{"compound": "Sc₅GaN₆ (scandium gallium nitride)", "space_group": "P4/mmm", "system": "+2% biaxial strain in the (001) plane", "method": "DFT-LDA", "calculated Eg [eV]": 0.00}
{"compound": "NaAg₃Li₄S₄ (sodium silver lithium sulfide)", "space_group": "P-43m", "system": "-1% biaxial strain in the (001) plane", "method": "HSEsol", "calculated Eg [eV]": 2.02}
{"compound": "In3AlSb2As2", "space_group": "C2", "method": "HSE", "calculated Eg [eV]": 0.59}
{"compound": "Hf₂TiSe₄Te₂", "space_group": "P3m1", "system": "+1.6% biaxial strain in the (0001) plane", "method": "rev-vdW-DF2", "calculated Eg [eV]": 0.00}
{"compound": "Ga5AlN6", "space_group": "Cm", "system": "at 7.5 GPa", "method": "HSE06@PBE", "calculated Eg [eV]": 3.63}
{"compound": "Cd₂HgTe₃ (cadmium mercury telluride)", "space_group": "I-4m2", "system": "-0.8% biaxial strain in the (001) plane", "method": "HSE06@PBE", "remark": "doubtful: the k-mesh, or the interpolation on it, may be too coarse", "calculated Eg [eV]": 0.93}
{"compound": "cadmium silicon diphosphide", "space_group": "R3m", "method": "AM05", "calculated Eg [eV]": 0.00, "experiment": "CdSiP2 (I-42d): band gap = 2.2 eV"}
{"compound": "ZrW2Mo", "space_group": "P2/m", "system": "+1.5% shear strain between [001] and [010]", "method": "GGA-PBE", "calculated Eg [eV]": 0.00}
{"compound": "ordered Hf₀.₅Zr₀.₅O₂", "space_group": "Pmmn", "system": "+2.25% shear strain between [100] and [001]", "method": "HSE06@PBE", "calculated Eg [eV]": 6.27}
{"compound": "GaAlNP", "space_group": "Pmc2₁", "method": "HSE", "calculated Eg [eV]": 1.50}
{"compound": "zinc blende Si₀.₅Ge₀.₅", "system": "+1.5% biaxial strain in the (001) plane", "method": "PBE0@PBE", "calculated Eg [eV]": 1.42, "experiment": "Si0.5Ge0.5 (alloy, amorphous): optical gap = 1.45 eV (film, hydrogenated a-Si,Ge:H, about 50 at.% Ge, glow discharge, Tauc plot)"}
{"compound": "CdZnSe2", "space_group": "P3m1", "system": "on the lattice of CdZnS2", "method": "HSEsol", "calculated Eg [eV]": 2.06, "experiment": "unstrained CdZnSe2 (alloy, F-43m): band gap = 2.1 eV (experimental value quoted from Adachi's 2009 compilation)"}
{"compound": "Ba₂ZrTiO₆ (barium zirconium titanium oxide)", "space_group": "P4/mmm", "method": "GGA-PBE", "calculated Eg [eV]": 2.23, "experiment": "Ba2ZrTiO6 (alloy, Pm-3m): band gap = 3.3 eV (diffuse reflectance)"}
{"compound": "W₃AlC₂ (tungsten aluminum carbide)", "space_group": "P6₃/mmc", "system": "+2.25% shear strain between [11-20] and [0001]", "method": "GGA-PBEsol", "calculated Eg [eV]": 0.00}
{"compound": "LuIn3", "space_group": "Pm-3m", "method": "rSCAN", "calculated Eg [eV]": 0.00, "experiment": "band gap = 0 eV (AuCu3 type, a metal, no gap)"}
{"compound": "rutile tin(IV) oxide", "space_group": "P4₂/mnm", "system": "+2% biaxial strain in the (001) plane", "method": "TASK", "calculated Eg [eV]": 2.41, "experiment": "unstrained SnO2 (rutile, P42/mnm): band gap = 3.7 eV (0 K)"}